Simulation summary

Compound & Space group & System & Method & Calculated band gap [eV] & expt. \\
\hline
MoSTe & R3m & - & LDA & 0.35 & - \\
wurtzite CdSe (10-10) & - & 3.8-Å-thick slab & HSE06+D3(BJ) & 2.60 & bulk CdSe (α, P63mc): band gap = 1.74 eV (298 K) \\
NbCo$_2$SbS$_2$ (100) & Pmn2$_1$ & 7.2-Å-thick slab & GGA-PBEsol & 0.00 & - \\
HfSiO$_4$ & C2 & - & GGA-PBE & 4.55 & HfSiO4 (amorphous): band gap = 6.0 eV \\
SnMoO5 & Pmc21 & - & B3LYP & 3.05 & - \\
lead bromide (PbBr$_2$) & R-3m & sheet, thickness of 5 layers & LDA & 2.33 & bulk PbBr2 (Pnma): band gap = 4.23 eV (from exciton spectrum) \\
hafnium platinum sulfide (HfPtS$_4$) & C2/m & - & HSE06@PBE & 1.29 & - \\
silver indium sulfide (AgInS$_2$) & R-3m & (11-20) surface plane, 7.6-Å-thick slab & HSE06@PBE & 3.57 & bulk AgInS2 (I-42d): band gap = 1.87 eV (300 K) \\
hexagonal-diamond Ge (0001) & P6$_3$/mmc & 6.6 Å thick hydrogen-passivated film & vdW-DF-cx & 0.52 & - \\
hexagonal Na$_3$P (0001) & P6$_3$/mmc & 8.8-Å-thick slab & HSE03 & 0.87 & - \\
Ga$_3$Se$_2$S & Cm & sheet, 1 ML & LDA & 2.10 & - \\
strontium zinc oxide (SrZnO$_2$) & Pnma & (001) surface plane, 11.3-Å-thick slab & vdW-DF-C09 & 1.97 & SrZnO2 (Pnma): band gap = 3.95 eV (nanostructure, optical absorption edge) \\
Ag-Rh compound AgRh & P4/mmm & - & LAK & 0.00 & - \\
ordered W$_{0.5}$Mo$_{0.5}$O$_3$ & Amm2 & sheet, 1 ML & LDA & 0.00 & - \\
K₂WBr₂Cl₄ & I4/mmm & - & r²SCAN & 0.00 & - \\
monoclinic ZrO$_2$ (001) & - & 7.8-Å-thick slab & LDA & 3.59 & bulk ZrO2 (P21/c): band gap = 5.5 eV \\
WZ AlAs (11-20) & - & 10.0-Å-thick slab & RPBE+D3 & 1.59 & bulk AlAs (phase not stated): band gap = 2.22 eV (77 K, indirect, excitonic gap, photoluminescence) \\
fcc Tc (001) & - & 11.6-Å-thick slab & LDA & 0.00 & bulk Tc (P63/mmc): band gap = 0 eV (a metal, no gap) \\
In2GaSe3 & P1 & sheet, 1 layer & HSE06@PBE & 2.45 & - \\
hafnium tin oxide (HfSnO$_4$) & I4$_1$/amd & (110) surface plane, 9.6-Å-thick slab & PBE0@PBE & 4.28 & - \\
Sb₂SSeTe & R3m & 2D form, 2L & PBE+D3(BJ) & 0.48 & - \\
Al-Cu compound Al$_2$Cu & P2/m & (001) surface plane, 6.5-Å-thick slab & r2SCAN+rVV10 & 0.00 & bulk Al2Cu (Al2Cu type, I4/mcm): band gap = 0 eV (a metal, no gap) \\
1T-HfSe$_2$ & P-3m1 & sheet, 1 ML & HSE & 1.20 & bulk HfSe2 (P-3m1): band gap = 1.0 eV (295 K, scanning tunnelling spectroscopy) \\
BN & F-43m & - & GW (G0W0@PBE) & 5.96 & band gap = 6.4 eV (zincblende, 300 K) \\
Ca-Sn compound CaSn & Cmcm & (010) surface plane, 11.5-Å-thick slab & GGA-PBEsol & 0.00 & - \\
ordered Ga$_{0.8}$Al$_{0.2}$Sb & Imm2 & - & PBE+D3(BJ) & 0.24 & Ga0.8Al0.2Sb (alloy, F-43m): band gap = 0.94 eV (300 K, cast ingot, p-type 8.6e17 to 2.8e18 cm-3, optical) \\
cadmium chloride (CdCl$_2$) & P-4m2 & sheet, thickness of 4 layers & HSE06@PBE & 4.41 & bulk CdCl2 (phase not stated): band gap = 6.7 eV (35 K, approximate, onset of interband transition above exciton peak, reflectance) \\
FeNiB2 & Amm2 & (110) surface, 5.2 Å film & GGA-PBEsol & 0.00 & - \\
Mo$_3$SSe$_3$Te$_2$ & Cm & sheet, 1 ML & HSE06@PBE & 1.91 & - \\
SnSi$_2$Ge$_3$ & P3m1 & - & HSE & 0.51 & - \\
Sn$_2$CGe (100) & Pmn2$_1$ & 5.8-Å-thick slab & LDA & 0.00 & - \\
zinc tin sulfide (ZnSnS$_2$) & R3m & sheet, thickness of 2 layers & LDA & 1.16 & - \\